formula  symmetry  system  expt.  theory  remark  result
AsGa3InSb3  Pmm2  neutral arsenic antisite on the antimony site (site 3 of 3), 32-atom host supercell, chemical potentials taken from the elemental phases  -  PET-OMat-S (machine-learned potential)  -  energy of formation -0.24 eV
La-Rh-Zn compound La2Rh2Zn  C2/c  -  -  PET-OMAD-S (machine-learned potential)  without LO-TO splitting  highest phonon wavenumber at q = 0 (without LO–TO splitting) 213 cm^-1
chromium titanium zirconium nitride (CrTiZrN3)  I4mm  (110)-oriented surface, 6.5 Å slab  -  HSE12  doubtful: this k-mesh is coarse for a metal  WF 2.70 eV
epsilon-nickel nitride  -  copper incorporated on the nickel sublattice, site fraction 1/18  -  PBEsol  -  electronic density of states near the Fermi level (within about 0.4 eV) 0.624 states/eV per atom
platinum nickel fluoride (PtNiF2)  R-3m  (11-20)-oriented surface, 8.4 Å slab  -  mBEEF  doubtful  WF 4.80 eV
L21 Au2InZr  -  copper incorporated on the gold sublattice, site fraction 1/16  -  HSE06  -  electronic density of states near the Fermi level (within about 0.4 eV) 0.278 states/eV per atom
Rh-Ni compound Rh2Ni3  R-3m  (10-11)-oriented surface, 8.9 Å slab  -  r2SCAN  doubtful  WF 4.60 eV
PtNi4CuAl6  P4mm  neutral Ni vacancy (site 1 of 4), 24-atom cell, from the pure elements  -  MACE-MPA-0 (machine-learned potential)  -  energy of formation 1.19 eV
B2LuO6Sc  R-3  -  -  PET-OMat-S (machine-learned potential)  -  excess enthalpy over a mechanical mixture of R-3c LuBO3 and R-3c ScBO3 -1.279 meV/atom
CoTeO3 (cobalt tellurite)  Pnma  -  -  HSE06  not the ground state  a-axis lattice constant 6.017 angstrom; lattice constant b 7.524 angstrom; length of lattice vector c 5.352 angstrom; mass density 6.430 g/cm³; average nearest-neighbor distance ⟨d_NN⟩ 1.942 angstrom; minimum nearest-neighbour distance 1.896 angstrom
Al4As3Sb  Amm2  -  -  r2SCAN  -  theoretical maximum bandgap in the neighbourhood of the Fermi energy 1.288 eV; theoretical E_LUMO − E_HOMO 1.288 eV
Zr2TiRh3  Immm  (001) surface, 14.6 Å film  -  r2SCAN  -  WF 3.88 eV
MnAl5  P21/m  neutral Al vacancy (site 4 of 4), 36-atom cell, Al-rich  -  HSE06  doubtful: it includes the strain energy of another functional's geometry  energy of formation -3.30 eV
inverse perovskite Ba3OPb  Pm-3m  -  volume 32.54 Å³/atom (diffraction)  r2SCAN  -  atomic volume 33.1 Å³ per atom
Ti3Ni13  P-6m2  -  -  PET-OMat-S (machine-learned potential)  -  bulk modulus K 195 GPa
Fe2Co3  -  (0001) film, about 10 Å thick ({111} on the underlying cubic axes)  -  PBEsol  not the ground state  electronic density of states near the Fermi level (within about 0.2 eV) 1.376 states/eV per atom; spin polarization near E_F -57.90 %; maximum local spin moment 2.313 μ_B